G0W0 with the Bethe-Salpeter equation (from r2SCAN) predicts that orthorhombic CaTiO3 (Pnma) has a calculated optical bandgap at the G0W0/BSE level of 3.92 eV, a lowest direct excitonic transition energy from G₀W₀ and the Bethe–Salpeter equation of 3.92 eV and a calculated exciton binding energy Eb accounted for in the optical band gap of 0.34 eV. Experimentally, CaTiO3 (Pnma) has a band gap of 3.4 eV (ceramic, approximate).
G0W0 with the Bethe-Salpeter equation (from r2SCAN) predicts that cesium dithionate (Cs2S2O6) (P63mc) has a calculated optical bandgap at the G0W0/BSE level of 7.11 eV, a lowest direct excitonic transition energy from G₀W₀ and the Bethe–Salpeter equation of 7.11 eV and a calculated exciton binding energy Eb accounted for in the optical band gap of 1.58 eV.
G0W0 with the Bethe-Salpeter equation (from r2SCAN) gives Ba2AuTaO6 (P21/m) a calculated optical bandgap at the G0W0/BSE level of 1.56 eV, a lowest direct excitonic transition energy from G₀W₀ and the Bethe–Salpeter equation of 1.56 eV and a calculated exciton binding energy Eb accounted for in the optical band gap of 0.46 eV.
G0W0 with the Bethe-Salpeter equation (from r2SCAN) gives barium zirconium borate (BaZr(BO3)2) (R-3c) a calculated optical bandgap at the G0W0/BSE level of 6.02 eV, a lowest direct excitonic transition energy from G₀W₀ and the Bethe–Salpeter equation of 6.02 eV and a calculated exciton binding energy Eb accounted for in the optical band gap of 1.13 eV.
G0W0 with the Bethe-Salpeter equation (from r2SCAN) predicts that LiBS3 (P21/c) (remark: estimated for the indirect exciton, with the direct one at 3.11 eV) has a calculated optical bandgap at the G0W0/BSE level of 2.89 eV.
G0W0 with the Wannier-Mott model (from r2SCAN) gives wurtz-stannite Li2CdGeS4 (remark: with the binding by the Wannier-Mott model) a calculated optical bandgap at the G0W0/BSE level of 3.99 eV and a lowest direct excitonic transition energy from G₀W₀ and the Bethe–Salpeter equation of 3.99 eV. When it is measured, the band gap is 3.15 eV.
G0W0 with the Bethe-Salpeter equation (from r2SCAN) gives beta-MgMoO4 (C2/m) a calculated optical bandgap at the G0W0/BSE level of 4.19 eV, a lowest direct excitonic transition energy from G₀W₀ and the Bethe–Salpeter equation of 4.24 eV and a calculated exciton binding energy Eb accounted for in the optical band gap of 2.31 eV. Measurements on it find an optical gap of 4.97 eV (the energy at which the edge's Urbach tails converge, from 100 to 500 K, by optical absorption, on a single crystal).
G0W0 with the Bethe-Salpeter equation (from r2SCAN) gives Y3GaO6 (Cmc21) (remark: estimated for the indirect exciton, with the direct one at 5.84 eV) a calculated optical bandgap at the G0W0/BSE level of 5.69 eV. In the lab, Y3GaO6 (Cmc21) shows a band gap of 5.49 eV (powder, UV-visible absorption).
G0W0 with the Bethe-Salpeter equation (from r2SCAN) gives magnesium hexafluorotitanate (MgTiF6) (R-3) a calculated optical bandgap at the G0W0/BSE level of 5.73 eV, a lowest direct excitonic transition energy from G₀W₀ and the Bethe–Salpeter equation of 5.75 eV and a calculated exciton binding energy Eb accounted for in the optical band gap of 3.67 eV.
G0W0 with the Bethe-Salpeter equation (from r2SCAN) predicts that Ca3Sn2O7 (Cmc21) has a calculated optical bandgap at the G0W0/BSE level of 4.67 eV, a lowest direct excitonic transition energy from G₀W₀ and the Bethe–Salpeter equation of 4.73 eV and a calculated exciton binding energy Eb accounted for in the optical band gap of 0.40 eV.
G0W0 with the Bethe-Salpeter equation (from r2SCAN) predicts that Nd(OH)2F (P21/m) (remark: 4f levels left out) has a calculated optical bandgap at the G0W0/BSE level of 6.84 eV, a lowest direct excitonic transition energy from G₀W₀ and the Bethe–Salpeter equation of 6.84 eV and a calculated exciton binding energy Eb accounted for in the optical band gap of 0.86 eV.
G0W0 with the Bethe-Salpeter equation (from r2SCAN) predicts that lithium sulphate (Li2SO4) (P21/c) has a calculated optical bandgap at the G0W0/BSE level of 8.50 eV, a lowest direct excitonic transition energy from G₀W₀ and the Bethe–Salpeter equation of 8.50 eV and a binding energy Eb of the lowest singlet exciton (G₀W₀ bands) of 1.40 eV.